Calculated properties

RuPtNiSi6 in P3m1 | DFT (PBEsol) (remark: doubtful: it includes the strain energy of another functional's geometry) | formation energy -0.43 eV per atom
SnSeN$_2$S in I-4m2, tetragonal | DFT (PBE) | lowest optical phonon at the zone centre (negative if imaginary) -84.66 cm⁻¹
Cd$_2$AsCl in P3m1, trigonal, -1% uniaxial strain parallel to [0001] | PW91 | lowest optical phonon at the zone centre (negative if imaginary) 28.63 cm⁻¹
ZrRuP (zirconium ruthenium phosphide) in Pnma, orthorhombic, +1% uniaxial strain parallel to [001] | DFT (PBEsol) | computed band gap 0.00 eV; vs experimental value: unstrained ZrRuP (Pnma): band gap 0 eV (a metal, no gap)